Computed values

tetragonal strontium metatantalate (SrTa2O6) (P4/mmm) was studied in DFT-PBEsol, where its volume equals 14 Å³/atom. Experiment gives SrTa2O6 (Pnma) a volume of 13.12 Å³/atom (diffraction).